Calculated properties

DFT (LDA) predicts that TaSnSe4 [P2/m] (on the lattice of TaPtSe4) has a D(E) averaged from about 0.2 eV below to about 0.2 eV above E_F of 0.404 states/eV per atom.
PET-MAD-S 1.6 (machine-learned potential) predicts that GaAlNP [Pc] has a formation energy from the elements of -0.6 eV atom⁻¹.
DFT (PBEsol) predicts that Ba2PbGeF12 [C2/m] (-1.5% uniaxial strain along [010]) has an electron effective mass m* of 1.22 m_e.
Measurements on ScLiCs2Cl6 (R-3m) find a volume of 27.66 Å³/atom (diffraction). DFT (PBEsol) predicts that ScLiCs2Cl6 [R-3m] has a mean atomic volume of 27 Å3/atom.
GW (G₀W₀@PBE) predicts that PtHfS4 [P2/m] has a calculated E_g (direct) of 1.655 eV.
MACE-MPA-0 (machine-learned potential) gives Al2In4As3Sb3 [C2] a wavenumber of the lowest-lying optical phonon at the Brillouin zone centre (negative if imaginary) of 46.53 1/cm.
DFT (LDA) gives WTaSe4 [P-3m1] a formation energy from the elements of -0.7 eV atom⁻¹.
DFT (PBEsol) gives GaAlN2 [Cm] an electron effective mass m* of 0.24 m_e.
Measurements on unstrained Se (P3221) find a volume of 27.10 Å³/atom (diffraction). revPBE+D3(BJ) gives selenium (Se) [P3121] (+1.2% (0001) biaxial strain) a mean atomic volume of 23 Å3/atom.
GW (G₀W₀@PBE) gives InScN2 [R-3m] (-1.5% uniaxial strain parallel to [0001]) a calculated E_g (direct) of 3.048 eV.
DFT (LDA) predicts that AlZn2Li2Sb [R3m] (+2% uniaxial strain parallel to [0001]) has a lattice parameter a of 4.325 Å, a lattice parameter c of 19.63 Å, a density ρ of 4.595 g/cm^3, a nearest-neighbor distance averaged over all atoms of 2.616 Å, a minimum first-shell distance around Li of 2.682 Å and a maximum first-shell bond length around lithium of 3.274 Å.
DFT (LDA) gives InAlO3 [R3c] (remark: doubtful) a direction-averaged hole mass m_h (harmonic mean) of 2.664 m_e.
In experiments on HGaO2 (Pnma), the formation enthalpy is -705.1 kJ/mol, or -1.827 eV/atom (powder, from solubility measurements and heat-capacity entropy). DFT (LDA) predicts that HGaO2 [Pa-3] (remark: doubtful: it includes the strain energy of another functional's geometry) has a formation energy from the elements of -1.8 eV atom⁻¹.
DFT (PBE) predicts that SnGe [R-3m] has a D(E) averaged from about 0.2 eV below to about 0.2 eV above E_F of 0.174 states/eV per atom and a mean Fermi velocity ⟨v_F⟩ of 5.213 10⁵ m/s.
As measured, LiInSe2 (I-42d) has a = 5.807, c = 11.81 Å (powder). DFT (PBEsol) gives chalcopyrite lithium indium diselenide [I-42d] (remark: doubtful) a lattice parameter c of 11.66 Å.
DFT (PBE) predicts that PbBaPI [Pmm2] (remark: without LO-TO splitting) has a highest Γ-point phonon frequency of 248 1/cm.